First-principles data

- Ce3 Co1 Sn1 (Pm-3m): optB86b-vdW+U total magnetic moment per atom 0.40 μ_B/atom
- BaCaAg4S4 (C2/m): hybrid DFT (HSE06) (remark: without LO-TO splitting) highest phonon wavenumber at q = 0 (without LO–TO splitting) 271 cm^-1
- TiMo4AlC2 (P-6m2), on the lattice of TiNb4AlC2: optB86b-vdW average DOS within approximately ±0.2 eV of the Fermi level 0.755 states/eV per atom
- Ni3PdIn8 (Pm-3m): DFT-PBEsol (remark: without LO-TO splitting) highest phonon wavenumber at q = 0 (without LO–TO splitting) 194 cm^-1
- Cu4Si (I-42m): hybrid DFT (HSE06) cell volume per atom 13.6 Å^3/atom
- Ge7 S3 Se4 (R3m): optPBE-vdW harmonic average of the effective mass of holes over crystal directions 0.187 m_0
- ordered Ga$_{0.75}$In$_{0.25}$As$_{0.25}$Sb$_{0.5}$P$_{0.25}$ (Pm): r2SCAN+SOC E$_{f}$ -0.31 eV atom⁻¹
- Al1 As1 B2 P2 (Imm2), +0.5% biaxial strain in the (100) plane: DFT-PBEsol cell volume per atom 15.0 Å^3/atom
- TaNb5S6 (P-31m): hybrid DFT (HSE06) cell volume per atom 15.2 Å^3/atom
- PtTeO4 (I-4): SCAN (remark: doubtful) harmonic average of the effective mass of holes over crystal directions 2.495 m_0
- Mo1 Ni1 Ru2 (P4/mmm): MACE-MPA-0 (machine-learned potential) cell volume per atom 13.5 Å^3/atom
- Ba1 Si1 Sr1 (F-43m): DFT (r2SCAN) Poisson's ratio from the Hill-averaged bulk and shear moduli 0.274, v$_{L}$ (polycrystal) 3.602 km/s, v$_{t}$ (polycrystal) 2.011 km/s, Debye temperature from elastic constants 194.7 K
- CrB-type VB (Cmcm), +2.4% biaxial strain in the (100) plane: hybrid DFT (HSE06) average DOS within approximately ±0.2 eV of the Fermi level 0.226 states/eV per atom, mean carrier speed at the Fermi energy 4.937 10⁵ m/s, total energy per atom referenced to zero strain 21.15 meV atom⁻¹, ⟨σ$_{∥}$⟩ (tension positive) 15.47 GPa
- As1 Ga1 In2 Sb2 (P3m1): PBEsol+D3(BJ) cell volume per atom 29.3 Å^3/atom
- C1 Ga1 W2 (R3m): OFR2 cell volume per atom 12.9 Å^3/atom
- Ba1 Co2 Ge2 (I4/mmm): DFT-PBEsol cell volume per atom 18.8 Å^3/atom
- Ge1 S2 (P4$_{2}$/nmc): r2SCAN+D3(BJ) mass per unit volume 3.423 g cm⁻³, average distance from each atom to its closest neighbor 2.233 Å, a 3.472 Å, cell parameter along the c axis 11.00 Å, d$_{min}$(Ge–any atom) 2.233 Å; vs measured: a = 3.469, c = 10.975 Å (powder, Rietveld refinement); Ge1 S2 (orthorhombic, Fdd2): density 2.94 g/cm³ (single crystal)
- B2 Ba1 O6 Sn1 (R-3), -1.5% biaxial strain in the (0001) plane: DFT-PBEsol wavenumber of the lowest-lying optical phonon at the Brillouin zone centre (negative if imaginary) 87.66 cm^-1, average high-frequency dielectric constant 3.294, orientationally averaged refractive index in the long-wavelength limit 1.815, birefringence n$_{∥}$ − n$_{⊥}$ relative to the optic axis -0.102
- Ag2InSnSb2 (R3m): hybrid DFT (HSE06) calculated band gap 0.00 eV
- V2PdN (P63/mmc), on the lattice of Ti2PdN: DFT (r2SCAN) calculated band gap 0.00 eV
- Au1 Pt5 (Cmmm): DFT (r2SCAN) cell volume per atom 15.6 Å^3/atom
- Ag1 F2 Li1 (P6$_{3}$/mmc): DFT-PBEsol static dielectric constant 13.4
- GaNbO4 (F-43m): optB88-vdW bulk elastic modulus 86 GPa
- Al1 Mg1 Sn2 Sr1 (I-4m2): DFT (r2SCAN) phonon-limited in-plane resistivity ρ$_{ab}$ at 300 K 66.78 μΩ-cm, c-axis electron-phonon resistivity at 300 K 26.53 μΩ-cm, dimensionless electron–phonon coupling λ$_{el}$-ph 0.620, average distance an electron travels between collisions at 300 K 5.522 nm